r²SCAN gives MnPd6Ta (P4/mmm, #123) a density of 11.99 g/cm3, an E_hull (compound itself excluded from the hull) of 55 meV per atom, an atomization energy per atom of 4.90 eV per atom and a total density of states (TDOS) at EF of 0.26 per eV per atom.
GGA-PBEsol gives CrNbSi (P-62m, #189) a net spin moment of 0.0 Bohr magnetons per atom.
HSE predicts that Ba3O6Sc2 (I4/mmm, #139) has a net spin moment of 0.0 Bohr magnetons per atom.
r²SCAN+rVV10 predicts that InSbSe2 (R-3m, #166) has a density of 6.15 g/cm3, an E_hull (compound itself excluded from the hull) of 162 meV per atom, an atomization energy per atom of 3.04 eV per atom and a total density of states (TDOS) at EF of 0.04 per eV per atom.
HSE predicts that cubic BaF2 (Fm-3m) has a calculated bandgap energy of 8.8 eV. Experimentally, it has a band gap of 10.6 eV (probably a direct gap, at 298 K, by two-photon absorption).
r²SCAN+rVV10, without spin-orbit coupling, over all directions predicts that ordered Mg0.5Zn0.5S (I-42d, #122) has a CBM effective mass of 0.25 m_0.
r²SCAN predicts that NiS3Y4 (P2/c, #13) has a phonon-limited resistivity at 300 K along the most conductive direction (r2SCAN, with any spin-orbit correction) of 74.78 uOhm cm.
HSE gives BaCoO2 (P3_121, #152) a highest Γ-point phonon frequency without LO–TO splitting (HSE06) of 632 cm-1, a maximum IR mode intensity calculated with HSE06 of 792 km/mol per formula unit, a summed intensity of all IR-active modes per unit volume with the HSE06 hybrid functional of 37.62 km/mol per Å³, a HSE06 intensity of the strongest IR band as a share of the total IR intensity of 31 % and a ν (strongest IR line, HSE06) of 501 cm-1.